| Crystal | Symmetry | System | Functional | Remark | Calculated smallest direct gap [eV] | expt. |
|---|---|---|---|---|---|---|
| zincblende Si₀.₅Ge₀.₅ | - | - | HSEsol | - | 2.460 | - |
| GaTeCl | Pnnm | 2D sheet, 1 layer | PBE+D3(BJ) | - | 2.444 | - |
| low cristobalite (SiO₂) | - | (001) surface, 5.3 Å film | PBE | - | 3.402 | bulk SiO2 (P42/mnm): optical gap 8.75 eV (single crystal, 290 K, optical absorption threshold) |
| Bi₂SeTe₂ | R3m | 2D sheet, 1 layer | HSE06 | - | 1.845 | bulk Bi2SeTe2 (R-3m): band gap 0.3 eV |
| greenockite (CdS) | - | (10-10) surface, 14.5 Å film | r2SCAN | - | 1.743 | bulk CdS (P63mc): band gap 2.42 eV |
| ordered Zr₀.₅Ti₀.₅O₂(100) | I-4m2 | 5.9 Å film | PBE | - | 2.801 | bulk Zr0.5Ti0.5O2 (alloy, Pbcn): band gap 3.65 eV (diffuse reflectance at room temperature) |
| HfO2 | P21212 | (010) surface, 5.1 Å film | PBEsol | - | 2.180 | bulk HfO2 (monoclinic, P21/c): smallest direct gap 5.61 eV (powder, 300 K, diffuse reflectance) |
| GaLiS₂(11-20) | R3m | 5.4 Å film | HSE06@PBE | - | 3.476 | bulk GaLiS2 (orthorhombic Pna21): band gap 4.15 eV (single crystal, optical absorption) |
| SnSiO4 | P-421m | (001) surface, 11.9 Å film | PW91 | doubtful: the gap is so narrow that the bands may be crossed or inverted | 0.061 | - |
| ordered Ga₀.₅Al₀.₅N(110) | P4/mmm | 8.3 Å film | HSE06@PBE | - | 2.835 | - |
| Sc5AlN6 | C2/m | (100) surface, 13.4 Å film | PBE | doubtful: the gap is so narrow that the bands may be crossed or inverted | 0.144 | - |
| tetragonal WO₃(100) | P4/ncc | 10.5 Å film | HSE06 | - | 2.767 | bulk WO3 (P21/c): smallest direct gap 3.5 eV (direct optical gap, photoelectrochemical) |
| In3P2As | P3m1 | - | r2SCAN | - | 0.817 | - |
| α-CsCl | - | - | HSE06@PBE | - | 6.652 | band gap 8.3 eV |
| ScInN2 | R-3m | - | PBE | - | 2.573 | - |
| Sr2GaTaO6 | I4/m | (100) surface, 5.5 Å film | r2SCAN | - | 4.051 | - |
| InSb(110) | - | 18.8 Å film | PW91 | - | 0.273 | bulk InSb (zinc blende, F-43m): band gap 0.24 eV |
| AlGa₂SbAs₂(11-20) | P3m1 | 8.2 Å film | HSE06 | - | 1.831 | - |
| hexagonal diamond Si(10-10) | P6₃/mmc | 10.0 Å film, hydrogen-capped | PBE0@PBE | doubtful: differences from other cells or methods may come from unequal k-meshes, smearings or other settings | 2.172 | bulk Si (diamond, Fd-3m): smallest direct gap 3.4 eV (approximate) |
| BiS₂(001) | C2/m | 4.4 Å film | PBEsol | - | 1.489 | - |
| AlGaO₃(0001) | R-3 | 13.4 Å film | HSE06@PBE | - | 5.271 | AlGaO3 (alloy, R-3c): band gap 6.45 eV (film, XPS energy-loss onset) |
| ZrOSe(100) | P4/nmm | 7.3 Å film | GLLB-SC | - | 2.225 | - |
| SnCd₂O₄(010) | Pbam | 5.0 Å film | LDA | - | 0.918 | - |
| SrI₂(100) | Pnma | 18.9 Å film | HSE06@PBE | - | 4.749 | - |